Calculated properties

Ga₂S₃ (digallium trisulfide) in Cm, No. 8 was studied in r²SCAN, where its V/N equals 22.0 A^3/atom. As measured, Ga2S3 (Cc) has a volume of 21.34 Å³/atom (294 K, diffraction).

Au₂(SO₄)₃ in P1̄, No. 2 was studied in r²SCAN+rVV10, where its V/N equals 18.0 A^3/atom.

RbAsS₂ in Cc, No. 9 was studied in rev-vdW-DF2, where its V/N equals 31.1 A^3/atom.

Within r²SCAN, LaAlGeSe4 in Ama2 is found to have a V/N of 27.1 A^3/atom.